Simulation summary

| Formula | Symmetry | System | Theory | Volume per atom [Å³/atom] | expt. |
|---|---|---|---|---|---|
| TaMoCo<sub>5</sub>Ru intermetallic | P4/mmm, #123 | - | r²SCAN+rVV10 | 11.9 | - |
| Zr4Ru2NiGa | R-3m | - | SevenNet-0 (machine-learned potential) | 17.9 | - |
| palladium platinum silicide (PdPtSi<sub>2</sub>) | Pmc2<sub>1</sub>, #26 | - | TM | 14.6 | - |
| Cr<sub>3</sub>Ni intermetallic | Pm-3n, #223 | ε<sub>biax</sub> = -1% in the (001) plane | PBEsol | 10.8 | - |
| PbGeSi | P-3m1, #164 | ε<sub>biax</sub> = -1.2% in the (0001) plane | r²SCAN | 26.9 | - |
| B19 TiAu | Pmma, #51 | -1.5% [010] uniaxial strain | EAM (force field) | 17.9 | unstrained TiAu (Pm-3m): volume 17.23 Å³/atom (diffraction) |
| HfTiGe | P-62m | - | PBEsol | 17.2 | - |
| rhenium germanide (Re<sub>8</sub>Ge) | I4/mmm, #139 | - | HSE06 | 14.7 | - |